Crystal	Symmetry	Functional	Remark	Result	measured
Zr3PtNi2Zn3	P-62m	PET-OMat-S (machine-learned potential)	-	c44 66.09 GPa; Voigt-Reuss-Hill Poisson ratio ν_VRH 0.338; longitudinal sound speed in the polycrystalline material 4.750 km/s; transverse wave speed cT in a polycrystalline solid 2.352 km/s; Debye temperature (elastic) 309.5 K	-
RbNaZn2Bi2	P-3m1	PET-OMat-S (machine-learned potential)	-	c44 8.72 GPa; Voigt-Reuss-Hill Poisson ratio ν_VRH 0.217; longitudinal sound speed in the polycrystalline material 2.671 km/s; transverse wave speed cT in a polycrystalline solid 1.606 km/s; Debye temperature (elastic) 165.3 K	-
Hf2TaC2N	I4mm	PET-OMAD-S (machine-learned potential)	-	c44 125.4 GPa; Voigt-Reuss-Hill Poisson ratio ν_VRH 0.239; longitudinal sound speed in the polycrystalline material 5.889 km/s; transverse wave speed cT in a polycrystalline solid 3.448 km/s; Debye temperature (elastic) 504.3 K	-
Mn2Pb3Se2Te3	R3m	SevenNet-l3i5 (machine-learned potential)	not the ground state	c44 27.50 GPa; Voigt-Reuss-Hill Poisson ratio ν_VRH 0.293; longitudinal sound speed in the polycrystalline material 3.035 km/s; transverse wave speed cT in a polycrystalline solid 1.642 km/s; Debye temperature (elastic) 177.7 K	-
ScAgSi	P-6m2	MACE-MPA-0 (machine-learned potential)	-	c44 43.16 GPa; Voigt-Reuss-Hill Poisson ratio ν_VRH 0.281; longitudinal sound speed in the polycrystalline material 5.187 km/s; transverse wave speed cT in a polycrystalline solid 2.863 km/s; Debye temperature (elastic) 363.1 K	-
Nb2MoZn	P4/mmm	PET-OMat-S (machine-learned potential)	-	c44 50.60 GPa; Voigt-Reuss-Hill Poisson ratio ν_VRH 0.339; longitudinal sound speed in the polycrystalline material 5.300 km/s; transverse wave speed cT in a polycrystalline solid 2.618 km/s; Debye temperature (elastic) 342.2 K	-
VNbCSn	P-3m1	PET-MAD-S 1.6 (machine-learned potential)	-	c44 82.85 GPa; Voigt-Reuss-Hill Poisson ratio ν_VRH 0.287; longitudinal sound speed in the polycrystalline material 5.651 km/s; transverse wave speed cT in a polycrystalline solid 3.086 km/s; Debye temperature (elastic) 418.4 K	-
LiHfIrSn	F-43m	DFT-LDA	-	c44 114.1 GPa; Voigt-Reuss-Hill Poisson ratio ν_VRH 0.286; longitudinal sound speed in the polycrystalline material 4.652 km/s; transverse wave speed cT in a polycrystalline solid 2.547 km/s; Debye temperature (elastic) 335.9 K	-
TiTa3Nb4	P4/mmm	PET-OMat-S (machine-learned potential)	-	c44 10.18 GPa; Voigt-Reuss-Hill Poisson ratio ν_VRH 0.451; longitudinal sound speed in the polycrystalline material 4.106 km/s; transverse wave speed cT in a polycrystalline solid 1.225 km/s; Debye temperature (elastic) 158.2 K	-
Ti3VC2Ga2	P3m1	MACE-MPA-0 (machine-learned potential)	-	c44 101.7 GPa; Voigt-Reuss-Hill Poisson ratio ν_VRH 0.244; longitudinal sound speed in the polycrystalline material 7.034 km/s; transverse wave speed cT in a polycrystalline solid 4.090 km/s; Debye temperature (elastic) 571.1 K	-
CdPbSe2	P4/mmm	SevenNet-0 (machine-learned potential)	-	c44 17.28 GPa; Voigt-Reuss-Hill Poisson ratio ν_VRH 0.299; longitudinal sound speed in the polycrystalline material 3.368 km/s; transverse wave speed cT in a polycrystalline solid 1.802 km/s; Debye temperature (elastic) 199.7 K	-
ZrRhP	F-43m	DFT (PBEsol)	-	c44 75.03 GPa; Voigt-Reuss-Hill Poisson ratio ν_VRH 0.342; longitudinal sound speed in the polycrystalline material 5.981 km/s; transverse wave speed cT in a polycrystalline solid 2.934 km/s; Debye temperature (elastic) 379.5 K	-
AgMg2AlO4	I-42m	PET-OMat-S (machine-learned potential)	-	c44 53.70 GPa; Voigt-Reuss-Hill Poisson ratio ν_VRH 0.350; longitudinal sound speed in the polycrystalline material 6.324 km/s; transverse wave speed cT in a polycrystalline solid 3.039 km/s; Debye temperature (elastic) 437.2 K	-
HfNb3Se6	R-3	MACE-MPA-0 (machine-learned potential)	-	c44 32.13 GPa; Voigt-Reuss-Hill Poisson ratio ν_VRH 0.258; longitudinal sound speed in the polycrystalline material 3.564 km/s; transverse wave speed cT in a polycrystalline solid 2.034 km/s; Debye temperature (elastic) 231.8 K	-
Ag2HgGeTe4	I-4	MACE-MPA-0 (machine-learned potential)	-	c44 16.15 GPa; Voigt-Reuss-Hill Poisson ratio ν_VRH 0.349; longitudinal sound speed in the polycrystalline material 2.789 km/s; transverse wave speed cT in a polycrystalline solid 1.344 km/s; Debye temperature (elastic) 139.3 K	-
SrPbV2O8	P-3	PET-OMat-S (machine-learned potential)	-	c44 4.67 GPa; Voigt-Reuss-Hill Poisson ratio ν_VRH 0.401; longitudinal sound speed in the polycrystalline material 4.044 km/s; transverse wave speed cT in a polycrystalline solid 1.647 km/s; Debye temperature (elastic) 216.3 K	-
Hf3BN	R3m	MACE-MPA-0 (machine-learned potential)	-	c44 48.43 GPa; Voigt-Reuss-Hill Poisson ratio ν_VRH 0.299; longitudinal sound speed in the polycrystalline material 4.242 km/s; transverse wave speed cT in a polycrystalline solid 2.271 km/s; Debye temperature (elastic) 305.3 K	-
Sc2N	P63mc	MACE-MPA-0 (machine-learned potential)	-	c44 35.64 GPa; Voigt-Reuss-Hill Poisson ratio ν_VRH 0.250; longitudinal sound speed in the polycrystalline material 6.929 km/s; transverse wave speed cT in a polycrystalline solid 4.000 km/s; Debye temperature (elastic) 521.6 K	-
Ag2CdTiTe4	I-42m	PET-OMat-S (machine-learned potential)	-	c44 11.88 GPa; Voigt-Reuss-Hill Poisson ratio ν_VRH 0.395; longitudinal sound speed in the polycrystalline material 3.009 km/s; transverse wave speed cT in a polycrystalline solid 1.252 km/s; Debye temperature (elastic) 131.1 K	-
TiCuAl	P6_3/mmc	EAM (force field)	doubtful: it relaxed to a cell whose proportions differ from the given one's by over 8%	c44 11.43 GPa; Voigt-Reuss-Hill Poisson ratio ν_VRH 0.353; longitudinal sound speed in the polycrystalline material 4.092 km/s; transverse wave speed cT in a polycrystalline solid 1.950 km/s; Debye temperature (elastic) 260.4 K	-
TiTa2Mn	P4/mmm	SevenNet-l3i5 (machine-learned potential)	-	c44 8.96 GPa; Voigt-Reuss-Hill Poisson ratio ν_VRH 0.453; longitudinal sound speed in the polycrystalline material 4.155 km/s; transverse wave speed cT in a polycrystalline solid 1.218 km/s; Debye temperature (elastic) 163.2 K	-
ordered ScSe0.5S0.5	R-3m	MACE-MPA-0 (machine-learned potential)	-	c44 58.51 GPa; Voigt-Reuss-Hill Poisson ratio ν_VRH 0.254; longitudinal sound speed in the polycrystalline material 5.798 km/s; transverse wave speed cT in a polycrystalline solid 3.331 km/s; Debye temperature (elastic) 412.4 K	-
MgTiPt2	P4/mmm	PET-OMat-S (machine-learned potential)	-	c44 80.86 GPa; Voigt-Reuss-Hill Poisson ratio ν_VRH 0.330; longitudinal sound speed in the polycrystalline material 4.013 km/s; transverse wave speed cT in a polycrystalline solid 2.023 km/s; Debye temperature (elastic) 268.9 K	-
YAlO3	R-3	PET-OMat-S (machine-learned potential)	-	c44 115.3 GPa; Voigt-Reuss-Hill Poisson ratio ν_VRH 0.267; longitudinal sound speed in the polycrystalline material 7.885 km/s; transverse wave speed cT in a polycrystalline solid 4.446 km/s; Debye temperature (elastic) 652.2 K	YAlO3 (Pnma): longitudinal speed of sound 8.13 km/s (at room temperature, from the elastic moduli and density); YAlO3 (perovskite structure, Pnma): transverse speed of sound 4.57 km/s (polycrystal)
IrPd	P-6m2	PET-OMat-S (machine-learned potential)	-	c44 49.08 GPa; Voigt-Reuss-Hill Poisson ratio ν_VRH 0.353; longitudinal sound speed in the polycrystalline material 4.530 km/s; transverse wave speed cT in a polycrystalline solid 2.160 km/s; Debye temperature (elastic) 294.3 K	-
Mg2YZn3	P4/mmm	PET-MAD-S 1.6 (machine-learned potential)	-	c44 43.90 GPa; Voigt-Reuss-Hill Poisson ratio ν_VRH 0.279; longitudinal sound speed in the polycrystalline material 4.423 km/s; transverse wave speed cT in a polycrystalline solid 2.449 km/s; Debye temperature (elastic) 303.7 K	-
Mo4AlC2As	P-6m2	MACE-MPA-0 (machine-learned potential)	-	c44 99.01 GPa; Voigt-Reuss-Hill Poisson ratio ν_VRH 0.293; longitudinal sound speed in the polycrystalline material 6.188 km/s; transverse wave speed cT in a polycrystalline solid 3.350 km/s; Debye temperature (elastic) 472.2 K	-
ScRuRh2B	P4/mmm	MACE-MPA-0 (machine-learned potential)	-	c44 79.15 GPa; Voigt-Reuss-Hill Poisson ratio ν_VRH 0.312; longitudinal sound speed in the polycrystalline material 6.000 km/s; transverse wave speed cT in a polycrystalline solid 3.139 km/s; Debye temperature (elastic) 434.5 K	-
LiCu3TiS4	P-43m	HISS	-	c44 23.59 GPa; Voigt-Reuss-Hill Poisson ratio ν_VRH 0.268; longitudinal sound speed in the polycrystalline material 4.841 km/s; transverse wave speed cT in a polycrystalline solid 2.727 km/s; Debye temperature (elastic) 340.9 K	-
α-AgGaO2	-	DFT (r2SCAN)	-	c44 13.32 GPa; highest Γ-point phonon frequency of the simulation cell 667.9 cm-1; Voigt-Reuss-Hill Poisson ratio ν_VRH 0.362	-
CdGa4Sb4S	R3m	DFT (PBEsol)	-	c44 24.33 GPa; Voigt-Reuss-Hill Poisson ratio ν_VRH 0.271; longitudinal sound speed in the polycrystalline material 4.074 km/s; transverse wave speed cT in a polycrystalline solid 2.284 km/s; Debye temperature (elastic) 249.8 K	-
CdAl4As4S	R3m	SevenNet-l3i5 (machine-learned potential)	-	c44 23.73 GPa; Voigt-Reuss-Hill Poisson ratio ν_VRH 0.308; longitudinal sound speed in the polycrystalline material 5.075 km/s; transverse wave speed cT in a polycrystalline solid 2.672 km/s; Debye temperature (elastic) 308.4 K	-